{"formula": "GaNbO4", "sg": "Cmmm", "case": "(010) surface, 13.4 Å film", "xc": "GGA-PBE", "remark": "doubtful: it includes the strain energy of another functional's geometry", "surface energy per unit area [J/m^2]": 0.12}
{"formula": "Al3 As2 In3 Sb4", "sg": "P3m1, trigonal", "case": "neutral arsenic on the antimony site (As_Sb) (site 2 of 4), 48-atom cell, from the pure elements", "xc": "r²SCAN", "defect formation enthalpy ΔH_f [eV]": -0.43}
{"formula": "w-BN", "sg": "P63mc", "case": "(10-10) surface, 11.0 Å film", "xc": "GGA-PBEsol", "ionization energy [eV]": 6.48}
{"formula": "fergusonite YNbO4", "sg": "C2/c, monoclinic", "measured": "volume = 12.22 Å³/atom (diffraction)", "xc": "GGA-PBEsol", "volume [Å^3/atom]": 12.1}
{"formula": "Ca1 F2 (001)", "sg": "Pnma, orthorhombic", "case": "3.5 Å film", "xc": "GGA-PBEsol", "conduction band minimum below the vacuum level [eV]": 1.60}
{"formula": "Li3 P1 Se4 (100)", "sg": "I-42m, tetragonal", "case": "8.9 Å film", "xc": "GGA-PBE", "conduction band minimum below the vacuum level [eV]": 4.16}
{"formula": "Nb1 S2 Se2 W1", "sg": "P-6m2, hexagonal", "case": "neutral sulfur monovacancy (V_S), 24-atom cell, from the pure elements", "xc": "PBE+D3(BJ)", "defect formation enthalpy ΔH_f [eV]": 2.94}
{"formula": "zinc-blende SnC (110)", "sg": "F-43m, cubic", "case": "5.3 Å film, hydrogen-capped", "xc": "DFT-LDA", "conduction band minimum below the vacuum level [eV]": 2.52}
{"formula": "Cl12 Cs1 In2 Li2 Rb3", "sg": "R3m, rhombohedral", "xc": "SevenNet-0 (machine-learned potential)", "volume [Å^3/atom]": 28.5}
{"formula": "CrB-type CaSi", "case": "germanium on the silicon site (Ge_Si), 1 in 16", "xc": "GGA-PBEsol", "energy of substitution [eV]": -0.22}
{"formula": "Cu2 Mg1 O3", "sg": "Pmmn, orthorhombic", "measured": "ordered moment = 0.32 μB (for Cu)", "xc": "GGA-PBE", "density of electronic states g(E) within roughly 0.4 eV on either side of the Fermi level [states/eV per atom]": 0.367, "spin polarisation near the Fermi level [%]": 0.95, "maximum atom-resolved spin moment [Bohr magnetons]": 0.018}
{"formula": "MgCdZn3Se5", "sg": "R3m", "case": "(11-20) surface, 4.1 Å film", "xc": "PBE+D3", "conduction band minimum below the vacuum level [eV]": 3.24}
{"formula": "1T-Nb2CS2", "case": "sheet, 3 layers", "measured": "bulk Nb2CS2 (MXene): band gap = 0 eV (a metal, no gap)", "xc": "r²SCAN", "calculated E_g [eV]": 0.00}
{"formula": "CdO", "case": "(001) film, about 7 Å thick", "xc": "GGA-PBEsol", "remark": "doubtful", "electron work function [eV]": 5.00}
{"formula": "Al5 B1 N4 P2", "sg": "P3m1, trigonal", "case": "neutral native boron interstitial (B_i), 36-atom cell", "xc": "DFT-LDA", "density of electronic states g(E) within roughly 0.4 eV on either side of the Fermi level [states/eV per atom]": 0.103}
{"formula": "Pt3 S2 Se8 Zr2", "sg": "P-3m1, trigonal", "xc": "PBE+D3(BJ)", "unit-cell edge length a [angstrom]": 3.718, "c [angstrom]": 26.91}
{"formula": "Ge2 Si1 Sn1 (11-20)", "sg": "P3m1, trigonal", "case": "8.2 Å film, hydrogen-capped", "xc": "GGA-PBEsol", "calculated E_g (direct) [eV]": 1.552}
{"formula": "As1 O5 V1", "sg": "Pmn21, orthorhombic", "case": "sheet, 1 layer", "xc": "PBE+D3(BJ)", "conduction band minimum below the vacuum level [eV]": 7.18}
{"formula": "ε-CoSi", "measured": "formation enthalpy = -24 kcal/mol (FeSi type)", "xc": "GGA-PBEsol", "heat of formation [eV atom⁻¹]": -0.71}
{"formula": "TaWSe4", "sg": "P-3m1", "case": "neutral H interstitial, 36-atom cell", "xc": "r2SCAN+D3(BJ)", "largest host-atom relaxation distance [angstrom]": 0.080}
{"formula": "Ge1 Mn1 Pd1", "sg": "P-62m, hexagonal", "case": "iron on the manganese site (Fe_Mn), 1 in 9", "xc": "GGA-PBEsol", "energy of substitution [eV]": 0.33}
{"formula": "SiGe", "sg": "P3m1", "case": "Al substituting for Si (next to 3 Ge and 1 Si), 1 in 12", "measured": "Si0.5Ge0.5 (alloy, amorphous): optical gap = 1.45 eV (film, hydrogenated a-Si,Ge:H, about 50 at.% Ge, glow discharge, Tauc plot)", "xc": "GGA-PBE", "calculated width of the largest electronic gap close to E_F [eV]": 0.386, "calculated HOMO-LUMO gap [eV]": 0.000}
{"formula": "Ga1 In1 N2", "sg": "Pm, monoclinic", "xc": "GGA-PBE", "average nearest-neighbor distance around Ga (CN = 4) [angstrom]": 2.015}
{"formula": "Al2 In1 N4 Sc1", "sg": "Pm, monoclinic", "xc": "GGA-PBEsol", "ε(0)": 11.5}